Calculated properties

ordered TaW0.5Mo0.5Se4 [P3m1] (+1.5% uniaxial strain along [11-20]) was studied in PBE+D3(BJ), where its mean transverse strain equals -0.289 %.

ordered Hf0.75Ti0.25C [Cmmm] (+4.5% shear strain between [010] and [100]) was studied in WC, where its density of states within about 0.2 eV of the Fermi level equals 0.146 states/eV per atom.

Lu2Y [R-3m] was studied in PET-MAD-S 1.6 (machine-learned potential), where its shear modulus (Hill average) equals 16.23 GPa, its Young's modulus (Hill average) equals 43.03 GPa, its elastic constant C11 equals 65.73 GPa, its elastic constant C12 equals 36.64 GPa, its elastic constant C13 equals 23.39 GPa and its elastic constant C33 equals 71.82 GPa.

In2Hf2O7 [C2/m] (+2.25% shear strain between [010] and [100]) was studied in DFT (PBE), where its electron effective mass equals 0.47 electron masses.

Within DFT-LDA, TiOHCl [Pmm2] (+0.8% biaxial strain in the (001) plane) is found to have a density of states within about 0.2 eV of the Fermi level of 0.605 states/eV per atom, a mean Fermi velocity of 1.762 10⁵ m/s, a spin polarisation near the Fermi level of -18.78 % and a largest spin moment on one atom of 0.164 μB.

ordered In0.5Ga0.5P0.5As0.5 [Pmm2] (-1% biaxial strain in the (100) plane) was studied in DFT (PBE), where its longest distance from P to its first shell of neighbours equals 2.556 Å and its strain normal to the (100) plane equals 0.625 %.

Within DFT-LDA, Mg2ZnO3 [I4/mmm] (-0.75% biaxial strain in the (001) plane) is found to have an energy relative to the unstrained cell of 1.071 meV/atom and a mean in-plane stress, positive in tension of -2.501 GPa.

Within MACE-MPA-0 (machine-learned potential), CdAl2Se4 [Fd-3m] is found to have a volume of 23.4 Å³ per atom. Measurements on CdAl2Se4 (I-4) find a volume of 25.20 Å³/atom (diffraction).

Within HSE06@PBE, Mo2S3Te [P-3m1] (P3m1 order with 5% unlike pairs) is found to have a computed band gap of 0.62 eV.

Within PET-MAD-S 1.6 (machine-learned potential), NbW2 [I4/mmm] (+1.6% biaxial strain in the (001) plane) (remark: without LO-TO splitting) is found to have a highest zone-center phonon of 228 cm⁻¹.

ScInN2 [Pmn21] (+0.8% uniaxial strain along [001]) was studied in DFT (PBEsol), where its electron effective mass equals 0.34 electron masses.

Al3As2Sb [P3m1] (+1% biaxial strain in the (0001) plane) was studied in r²SCAN+D3(BJ), where its electron effective mass equals 0.21 electron masses.

Within DFT (PBEsol), In4Ga3AlN8 [P-4] (+1% biaxial strain in the (001) plane) is found to have an electron effective mass of 0.08 electron masses.

SrFe2ZrO6 [P4/mmm] was studied in MACE-MPA-0 (machine-learned potential) (remark: without LO-TO splitting), where its highest zone-center phonon equals 656 cm⁻¹.

Within PW91, m-ZrO2 (remark: doubtful: it includes the strain energy of another functional's geometry) is found to have an energy relative to the Pca21 structure of -23.01 meV/atom.

LiCaAlF6 [P312] was studied in HSE06@PBE, where its computed band gap equals 10.14 eV. Measurements on LiCaAlF6 (P-31c) find a band gap of 12.65 eV (single crystal, synchrotron VUV reflection and luminescence excitation spectra).

Ba3Ga3Si2VO14 [P321] was studied in DFT (PBE) (remark: doubtful), where its hole mass (harmonic mean over directions) equals 2.863 m_e.

Within DFT (PBEsol), RuCo2NiSi8 [P4/mmm] (at 4 GPa) is found to have a change in volume of -2.052 %.

Within DFT (r2SCAN), Zn3SeTe2 [P3m1] is found to have a volume of 26.6 Å³ per atom.

Within DFT-LDA, ZnSnO3 [C2/m] (+3% uniaxial strain along [001], other dimensions held) is found to have a uniaxial stress, positive in tension of 5.326 GPa.

ordered Hf0.5Zr0.5C [P4/mmm] was studied in DFT-LDA, where its lowest optical phonon at the zone centre (negative if imaginary) equals 188.9 cm⁻¹.

HfS2 [Pa-3] was studied in DFT (PBE), where its lowest optical phonon at the zone centre (negative if imaginary) equals -73.66 cm⁻¹.

Ga2TeSe [P-6m2] (+1.6% uniaxial strain along [1-100], other dimensions held) was studied in PBE+D3(BJ) (remark: without LO-TO splitting), where its highest zone-center phonon equals 290 cm⁻¹.

ordered Ta1.5Nb0.5O5 [Amm2] (-3.6% biaxial strain in the (001) plane, other dimensions held) was studied in HSE06@PBE, where its computed band gap equals 4.99 eV.